First-principles data

Crystal, Symmetry, System, Method, Remark, Result, experiment
Hf2Ta3C5, "R-3m, No. 166", -, SevenNet-l3i5 (machine-learned potential), -, enthalpy of formation -0.82 eV atom⁻¹, -
Na3Cl2F, I4/mmm, -, GW (G0W0 from PBE), -, computed Eg (direct) 8.184 eV, -
ordered MoS0.5Te1.5, "P-6m2, No. 187", P3m1 order with 12% unlike pairs, rev-vdW-DF2, -, enthalpy of formation -0.39 eV atom⁻¹, -
ordered W0.5Mo0.5N, "Imm2, No. 44", +1% uniaxial strain along [100], DFT-PBE, -, density of states N(E) averaged over approximately EF ± 0.2 eV 0.539 states/eV per atom; avg. Fermi velocity vF 5.705 10⁵ m/s; energy difference ΔE with respect to the unstrained lattice 1.610 meV atom⁻¹; σ_uniaxial (tensile > 0) 5.119 GPa, -
CsO, "P-62m, No. 189", -, PET-OMat-S (machine-learned potential), -, V/N 26.6 Å3/atom, CsO (Immm): volume = 26.11 Å³/atom (diffraction)
ordered Ga0.75Al0.25As, "P3m1, No. 156", -, PET-OMAD-S+D3(BJ) (machine-learned potential), -, VRH shear modulus G 36.13 GPa; VRH-averaged elastic modulus E 92.01 GPa; elastic modulus C11 120.3 GPa; elastic modulus C12 50.20 GPa; elastic modulus C13 29.93 GPa; elastic modulus C33 148.4 GPa, -
BiTaBr8, "P2/m, No. 10", -, r2SCAN+D3(BJ)-ATM, without LO-TO splitting, ω_max(Γ) 251 cm⁻¹, -
ordered Mg0.25Cd0.25Zn0.5S, "P3m1, No. 156", -2% uniaxial strain along [0001], PET-OMAD-S (machine-learned potential), -, energy difference ΔE with respect to the unstrained lattice 2.351 meV atom⁻¹; σ_uniaxial (tensile > 0) -1.750 GPa, -
Li2PtO2, "Immm, No. 71", -, rev-vdW-DF2, -, V/N 10.8 Å3/atom, -
GeSn6C7, R3m, -, optB88-vdW, -, V/N 16.9 Å3/atom, -
Al3PAs2, "Imm2, No. 44", -, PET-OMat-S (machine-learned potential), -, incompressibility 72 GPa, -
ordered Sn0.5Ge0.5O, "Cmc21, No. 36", -, rev-vdW-DF2, -, electron effective mass 0.44 m_0, -